DFT results

| compound | space group | case | measured | theory | volume [Å³/atom] |
|---|---|---|---|---|---|
| Rb4HFBr2 | P2/m | - | - | LDA | 28.9 |
| Sc<sub>2</sub>Pt<sub>3</sub>Al | R-3m | - | - | r²SCAN | 16.9 |
| Co2C | Pnnm | -0.75% biaxial strain in the (001) plane | unstrained Co2C (Pnnm): volume = 9.38 Å³/atom (diffraction) | MS-B86bl | 8.8 |
| BaWO<sub>3</sub> | Pm-3m | - | - | MACE-MPA-0 (machine-learned potential) | 14.4 |
| Y<sub>3</sub>AsTe<sub>2</sub> | P-3m1 | (0001) in-plane biaxial strain of +0.75% | - | HSE06 | 27.6 |
| Rb3GaP2O8 | C2/m | - | - | MACE-MPA-0 (machine-learned potential) | 14.9 |
| RbIn<sub>2</sub> | Imma | - | - | r²SCAN | 34.0 |
| Tl<sub>2</sub>SBr<sub>6</sub> | Fm-3m | - | - | r²SCAN | 30.4 |